DFT results

With AM05, we obtain for CaCu2As2 (calcium copper arsenide) (P-3m1) an electronic density of states near the Fermi level (within about 0.2 eV) of 0.592 states/eV per atom. With r2SCAN meta-GGA, we obtain for Sr5CaAg4Zn2 intermetallic (C2/m) (at 2 gigapascals) (remark: without LO-TO splitting) a highest phonon wavenumber at q = 0 (without LO–TO splitting) of 168 cm⁻¹. With r2SCAN meta-GGA, we obtain for WNi4 (I4/m) a formation energy of -0.1 eV atom⁻¹. Measurements on unstrained Zn2GeO4 (R-3) find a band gap of 4.68 eV. With r2SCANh, we obtain for zinc orthogermanate (Zn2GeO4) (Imma) (fixed Zn2SiO4 cell) a calculated direct band gap of 3.012 eV. Calculations on Ti3Al5 intermetallic (Pmmm) with HSE06 hybrid DFT yield a formation energy of -0.5 eV atom⁻¹. Calculations on Y2ScAlN4 (yttrium scandium aluminum nitride) (Pmmm) with r2SCAN+SOC yield a volume of 13 Å³ per atom. As measured, Zn (P63/mmc) has a volume of 15.21 Å³/atom (diffraction). Calculations on Zn (Fm-3m) with HISS yield a volume of 15 Å³ per atom. Experimentally, AlN (wurtzite, P63mc) at ambient pressure has a thermal conductivity of 2.5 W/(cm K) (single crystal, 300 K). Calculations on AlN (F-43m) (at 6 GPa) with r2SCAN meta-GGA yield an orientation-averaged phonon thermal conductivity at 300 K of 362.9 W/m·K and a κl,avg (300 K, no isotope scattering) of 363.7 W/m·K. With r2SCAN meta-GGA, we obtain for Ag2ZnF4 (silver zinc fluoride) (I-4) a density ρ of 4.154 g/cc, a mean NN distance of 2.020 Å, an a-axis length of 5.087 Å, a length of lattice vector c of 11.03 Å and an average nearest-neighbor distance at the 3-coordinate F site of 2.182 Å. Experimentally, BaZnO2 (P3121) has a volume of 17.00 Å³/atom (diffraction). With optB86b-vdW, we obtain for barium zinc oxide (BaZnO2) (P3121) a volume of 17 Å³ per atom. With r2SCAN+SOC, we obtain for YAu2Si2 (yttrium gold silicide) (I4/mmm) a volume of 18 Å³ per atom. With DFT (PBEsol), we obtain for CuAl5 (P2/m) (remark: without LO-TO splitting) a highest phonon wavenumber at q = 0 (without LO–TO splitting) of 347 cm⁻¹. Calculations on GeSi11C2 (R3m) (-0.8% [0001] uniaxial strain) with HSE06 hybrid DFT yield a calculated band gap of 0.0 eV. With OFR2, we obtain for Sc3Y2GaN6 (scandium yttrium gallium nitride) (P-6m2) a volume of 14 Å³ per atom. Calculations on Co2NiAl (P4/mmm) with DFT-LDA yield an electronic density of states near the Fermi level (within about 0.2 eV) of 1.319 states/eV per atom, an average band velocity magnitude at EF of 1.904 10⁵ m/s, a spin polarisation near the Fermi level of -53.86 % and a largest local spin magnetic moment μ_spin of 1.128 Bohr magnetons. With r2SCAN meta-GGA, we obtain for Cs2YLuS4 (P-3m1) a lowest optical phonon frequency at Γ (imaginary shown as negative) of 39.33 cm⁻¹, a mean electronic dielectric constant ε∞ of 4.644, a long-wavelength refractive index n∞ averaged over polarisation directions of 2.155 and a birefringence (ne − no) of -0.118. With HSE06 hybrid DFT, we obtain for Lu4Ir2AgAuC2 (I4/mmm) (+1.12% shear strain between [100] and [001]) a calculated band gap of 0.0 eV. With HSE06 hybrid DFT, we obtain for KRbIn2As2O (Cm) (applied [010]–[100] shear of +2.25%) a calculated band gap of 1.5 eV. Calculations on Mg3ZnSi4As8 (P1) with r2SCAN meta-GGA (remark: doubtful) yield a me* of 0.20 m_0. Calculations on BiInO2S (P4mm) with BEEF-vdW yield a calculated direct band gap of 2.180 eV. With DFT-LDA, we obtain for ScAuAg intermetallic (I4mm) (-1% [110] uniaxial strain) an electronic density of states near the Fermi level (within about 0.2 eV) of 0.358 states/eV per atom, an average band velocity magnitude at EF of 5.507 10⁵ m/s, a strain-induced change in total energy of 1.215 meV atom⁻¹ and a stress along the uniaxial loading direction (positive for tension) of -2.157 GPa. With DFT-LDA, we obtain for ZrS2 (Fd-3m) a shear modulus (VRH average) of 28.91 GPa, a VRH Young's modulus of 71.29 GPa, an elastic tensor component C11 of 70.92 GPa, an elastic tensor component C12 of 31.25 GPa, an elastic tensor component C44 of 37.22 GPa and a largest normal-mode wavenumber at the simulation cell's Brillouin-zone center of 335.0 cm⁻¹. Calculations on Ge2Sn2S3Se (Pm) with DFT (PBEsol) yield a B0 of 47 GPa. Calculations on InGa5AlP7 (indium gallium aluminum phosphide) (R3m) with r2SCAN+D3(BJ) (remark: doubtful: it includes the strain energy of another functional's geometry) yield a formation energy of -0.5 eV atom⁻¹. With HSE03, we obtain for RhPtAl2 intermetallic (Cmmm) (fixed RhNiAl2 cell) (remark: doubtful: it relaxed to a cell whose proportions differ from the given one's by over 8%) a lowest optical phonon frequency at Γ (imaginary shown as negative) of 86.75 cm⁻¹. Experimentally, Cl (Cmce) at ambient pressure has a highest zone-centre phonon of 540 cm⁻¹ (15 K, Raman spectroscopy). Calculations on elemental chlorine (Cl) (Fmmm) (at 2 gigapascals) with vdW-DF3-opt2 (remark: without LO-TO splitting) yield a highest phonon wavenumber at q = 0 (without LO–TO splitting) of 463 cm⁻¹. With HISS, we obtain for delafossite copper indium oxide (R-3m) (ε = +1.5% along [11-20], all other strain components zero) a calculated band gap of 2.6 eV. With PET-OMAD-S (machine-learned potential), we obtain for InGeSb (R-3m) a volume of 31 Å³ per atom. Calculations on iron monosulfide (FeS) (P63/mmc) with HSEsol (remark: without LO-TO splitting) yield a highest phonon wavenumber at q = 0 (without LO–TO splitting) of 392 cm⁻¹. Experiment gives SiC (cubic, F-43m) at ambient pressure a smallest direct gap of 6.0 eV (300 K). With GFN1-xTB (tight binding), we obtain for SiC (P-6m2) (at 2 GPa) a calculated direct band gap of 2.023 eV. Calculations on Na2PbZnF6 (Fm-3m) with LAK yield a me* of 0.88 m_0. Calculations on Ta2NbWRu2 intermetallic (Cmmm) (-3% [001] uniaxial strain) with PET-OMAD-S (machine-learned potential) yield a lowest optical phonon frequency at Γ (imaginary shown as negative) of 102.1 cm⁻¹.